Simulation summary

Task: estimate the r2SCAN+rVV10 result for Lu2BiO2 (I4/mmm).
Answer: bulk elastic modulus 84 GPa

Task: estimate the r²SCAN result for orthorhombic Hf₅Si₄ (Pnma).
Answer: bulk elastic modulus 153 GPa

Task: estimate the r2SCAN+rVV10 result for orpiment (As₂S₃).
Answer: bulk elastic modulus 21 GPa
Measurements on it find a bulk modulus of 13.3 GPa (monoclinic alpha (orpiment), 300 K, high-pressure powder XRD).

Task: estimate the r2SCAN+rVV10 result for K2SbOF5 (P31).
Answer: bulk elastic modulus 33 GPa

Q: What does r²SCAN give for tetragonal LuMnO₄V (P4₁22)?
A: The bulk elastic modulus is 151 GPa.

Task: estimate the r²SCAN result for Ba5Ru2O10 (P63/mmc).
Answer: bulk elastic modulus 89 GPa

Q: What does r²SCAN give for orthorhombic GeHgLi₂O₄ (Pmn2₁)?
A: The bulk elastic modulus is 82 GPa.

Q: What does r²SCAN give for MnN (P4/mmm)?
A: The bulk elastic modulus is 128 GPa.
Measurements on MnN (I4/mmm) find a bulk modulus of 173 GPa (powder, X-ray diffraction in a diamond anvil cell).

Q: What does r2SCAN+rVV10 give for cubic Cs₃NaSe (Pm3̄m)?
A: The bulk elastic modulus is 8 GPa.

Task: estimate the r2SCAN+rVV10 result for rhombohedral IrSiSr₂ (R3m).
Answer: bulk elastic modulus 36 GPa

Q: What does r²SCAN give for SrAgGa6 (P4/mmm)?
A: The bulk elastic modulus is 62 GPa.

Q: What does r²SCAN give for Mg4CdS5 (I-4m2)?
A: The bulk elastic modulus is 60 GPa.